## BN [Fmm2, orthorhombic], 2D slab, N = 2 layers
LDA results
cleavage energy: 0.17 J m⁻²

## EuSe$_{4}$Y$_{2}$ [I$\bar{4}$2d, tetragonal], neutral vacant yttrium site, periodic cell with 28 atoms
PBE results
M$_{tot}$ per cell: 25 μB
max. atomic spin moment m$_{s}$: 6.524 μB

## diamond cubic Si [Fd-3m], (001) surface, 8.2 Å film, hydrogen-capped
r2SCAN results
electron affinity (EA): 3.59 eV

## CaH$_{8}$Mg$_{3}$ [Immm, orthorhombic], neutral vacant magnesium site (site 2 of 2), periodic cell with 24 atoms
PBE results
calculated max. energy gap near E$_{F}$: 1.950 eV
calculated highest occupied to lowest unoccupied eigenvalue gap: 1.950 eV

## MoTe$_{4}$W [Pm, monoclinic], 2D slab, 1L nanosheet
PBEsol results
work function φ: 4.52 eV

## (10$\bar{1}$0) AlN$_{2}$Sc surface [R$\bar{3}$m, rhombohedral], 3.5 Å thin film
LDA results
surface energy: 2.53 J m⁻²

## cubic O$_{3}$SrZr [Pm$\bar{3}$m, cubic]
RPBE results
volume per atom: 14.8 Å³/atom
experiment: O3SrZr (Pnma): volume = 13.79 Å³/atom (diffraction)

## AsGaInSb [R3m, rhombohedral], neutral vacant indium site, 28-atom supercell, referenced to the pure elements
PBE results
remark: doubtful
formation enthalpy: 2.97 eV

## (110) zinc-blende AsGa surface [F$\bar{4}$3m, cubic], 8.0 Å thin film
PBEsol+D3(BJ) results
remark: doubtful: it includes the strain energy of another functional's geometry
surface energy: 0.95 J m⁻²
experiment: surface energy = 0.86 J/m² (zinc-blende, (110) face)

## 3R-MoSe$_{2}$, 2D slab, N = 3 layers
optB88-vdW results
remark: doubtful
E$_{vac}$ − E$_{VBM}$: 5.19 eV

## orthorhombic GeS
rev-vdW-DF2 results
average electron effective mass: 0.27 m0

## Ga$_{2}$SeTe [P3m1, trigonal]
LDA results
calculated band gap: 0.26 eV
experiment: GaTe0.5Se0.5 (alloy, monoclinic, C2/m): band gap = 1.8 eV (nanostructure, photoluminescence)